Simulation summary

tungstenite (tungsten(IV) sulfide) (P6_3/mmc), +2% strain applied along the [11-20] axis / GFN1-xTB (tight binding) (remark: doubtful: it relaxed to a cell whose proportions differ from the given one's by over 8%) / average volume per atom: 17.3 A^3/atom [observed: unstrained WS2 (P63/mmc): volume = 17.68 Å³/atom (diffraction)]
Cu2ZnSnSe4 (I-42m) / GAM / average volume per atom: 25.5 A^3/atom [observed: volume = 22.93 Å³/atom (diffraction)]
orthorhombic Al3GaC2O2 (Fmm2), +1.6% strain applied along the [010] axis / DFT-PBEsol / average volume per atom: 11.5 A^3/atom
cubic Zn4OTe3 (P-43m) / DFT-PBEsol / average volume per atom: 23.1 A^3/atom
monoclinic SnPbSeTe (C2) / rMS-RPBEl / average volume per atom: 31.7 A^3/atom
As2SSe2 (C2/m) / HSE06+D3(BJ) / average volume per atom: 21.8 A^3/atom
cubic TiRhCu4 (F-43m) / DFT-PBEsol / average volume per atom: 12.3 A^3/atom
NaKO (R3m) / MACE-MPA-0 (machine-learned potential) / average volume per atom: 19.7 A^3/atom
tetragonal Cu4AgAl5 (P4/mmm) / r2SCAN+rVV10 / average volume per atom: 13.6 A^3/atom
orthorhombic BaPtZn (Cmcm) / PET-MAD-S 1.6 (machine-learned potential) / average volume per atom: 25.8 A^3/atom
B1 zirconium(IV) carbide, ε_biax = +3% in the (110) plane / DFT (r2SCAN) / average volume per atom: 13.7 A^3/atom [observed: unstrained ZrC (Fm-3m): volume = 12.98 Å³/atom (298 K, diffraction)]
orthorhombic VRuPtPd (Pmmm) / DFT-PBEsol / average volume per atom: 13.8 A^3/atom